Experiment gives unstrained MnTiO3 (R-3) a volume of 10.89 Å³/atom (diffraction). Calculations on pyrophanite (manganese titanate) (-4.5% isotropic strain within the (0001) plane) with rigid-ion Morse (force field) yield a volume of 10.5 Å^3/atom.

Calculations on ScInO3 (scandium indium oxide) in I4/mcm with MACE-MPA-0+D3(BJ) (machine-learned potential) yield a volume of 12.9 Å^3/atom.

With GGA-PBEsol, we obtain for Hf2WTi2C5 in R3m (+2.25% uniaxial strain along [1-100]) a volume of 11.0 Å^3/atom.

With GGA-PBE, we obtain for Li2Mn3VO8 (lithium manganese vanadium oxide) in C2/m a volume of 10.1 Å^3/atom.

Calculations on HfVN2 in P4/mmm (spins alternating (100) planes) with GGA-PBEsol yield a volume of 10.2 Å^3/atom.

With MACE-MPA-0 (machine-learned potential), we obtain for Sn3CGe2 in I-4m2 (+2.25% biaxial strain in the (001) plane) a volume of 24.8 Å^3/atom.

Calculations on Ta3Nb3Ru2C4 (tantalum niobium ruthenium carbide) in P-3m1 (uniaxial [1-100] strain of -1%) with GGA-PBE yield a volume of 13.1 Å^3/atom.

With PET-OMat-S (machine-learned potential), we obtain for Mg5S3Se2 in Cm a volume of 24.6 Å^3/atom.

Calculations on Ge4S3Se in R-3m (at 1.5 GPa) with GGA-PBE yield a volume of 20.2 Å^3/atom.

Calculations on HfPt6Si6 in P6/mmm (at 2.5 GPa) with GGA-PBEsol yield a volume of 15.1 Å^3/atom.

Calculations on Zn2SSe in P6_3mc with PET-OMAD-S (machine-learned potential) yield a volume of 20.8 Å^3/atom.

Calculations on hafnium titanate in P-4m2 with GGA-PBEsol yield a volume of 10.2 Å^3/atom.

Calculations on ZrSi3O8 in P-4m2 (at p = 12 GPa) with GGA-PBE yield a volume of 9.7 Å^3/atom.

Calculations on TiNbMo2 intermetallic in Imm2 (-1.5% isotropic strain within the (001) plane) with SevenNet-0 (machine-learned potential) yield a volume of 16.4 Å^3/atom.

With PET-OMat-S (machine-learned potential), we obtain for Nb3Si4As2 in C222 a volume of 15.5 Å^3/atom.

With GGA-PBE, we obtain for Sr2ZnBi2 in Ibam (-1.2% uniaxial strain along [001]) a volume of 34.2 Å^3/atom.